AM05 gives OsAl2 in I4/mmm a lattice constant a of 3.149 Å and a c of 8.306 Å. In the lab, OsAl2 (I4/mmm) shows a = 3.162, c = 8.302 Å (MoSi2 type).

revPBE+D3 gives EuZnGeS4 in Fddd a lattice constant a of 12.046 Å, a b-axis length of 20.022 Å and a c of 19.984 Å. In experiments on it, a = 12.234, b = 20.398, c = 20.682 Å (296 K, diffraction, on the paper's own axes).